DFT results

NbSbI (P3m1, trigonal); DFT-PBE; N(E) within ~0.2 eV of EF: 0.874 states/eV per atom; ⟨vF⟩: 3.399 10⁵ m/s
HfCs2F6 (P-3m1, trigonal); PET-OMat-S (machine-learned potential); mean atomic volume: 20.8 Å3/atom; vs expt.: volume 19.65 Å³/atom (diffraction)
AlIn5P6 (P-4m2, tetragonal), pressurized to 1.5 GPa; SCAN; mean atomic volume: 24.1 Å3/atom
Sb2Te3 (R-3m, rhombohedral); PET-OMat-S+D3(BJ) (machine-learned potential); c44: 22.54 GPa